Crystal & Space group & Case & Method & Remark & Calculated smallest direct gap [eV] & expt. \\
\hline
greenockite (CdS) & - & biaxial ε∥ = -0.75%, (0001) plane & GGA-PBEsol & - & 0.958 & unstrained CdS (wurtzite, P63mc): band gap = 2.42 eV (at Γ) \\
GeHfO8Si2 & I-4m2, #119 & biaxial ε∥ = +0.8%, (001) plane & PBE0@PBE & - & 3.550 & - \\
AsF6Rb & R-3, #148 & - & PBE0@PBE & - & 8.999 & - \\
AlBGa2N4 & P3m1, #156 & at 8 GPa & GW (G0W0@PBE) & - & 4.715 & - \\
LaNbO6Sn2 & P4/mmm, #123 & - & LAK & - & 0.189 & - \\
AlInN2 & P3m1, #156 & at 10 GPa & GGA-PBE & - & 1.146 & Al0.5In0.5N (alloy, wurtzite, P63mc): optical gap = 2.56 eV (film, sputtered on sapphire, degenerate n-type 10^20-10^21 cm-3, Burstein-Moss shifted) \\
Ge4SeSnTe4 & Cm, #8 & biaxial ε∥ = -2%, (010) plane & HSE06@PBE & - & 0.586 & - \\
GaInO4Zn & R3m, #160 & - & HSE03 & - & 2.559 & GaInO4Zn (R-3m): band gap = 3.5 eV (single crystal) \\
CdMgS4Zn2 & P3m1, #156 & +0.75% uniaxial strain parallel to [11-20] & PBE0@PBE & - & 3.291 & - \\
rocksalt SeSr & Fm-3m, #225 & - & HSE06@PBE & - & 3.792 & smallest direct gap = 4.47 eV (NaCl structure, 2 K, at X) \\
antifluorite Mg2Ge & Fm-3m & on the lattice of Mg2Si & DFT-LDA & doubtful: the gap is so narrow that the bands may be crossed or inverted & 1.233 & unstrained Mg2Ge (Fm-3m): smallest direct gap = 1.64 eV \\
MgO4Zn3 & Amm2, #38 & +2% uniaxial strain parallel to [100] & PBE0@PBE & - & 3.814 & MgO4Zn3 (alloy, P63mc): band gap = 3.83 eV (film, optical absorption) \\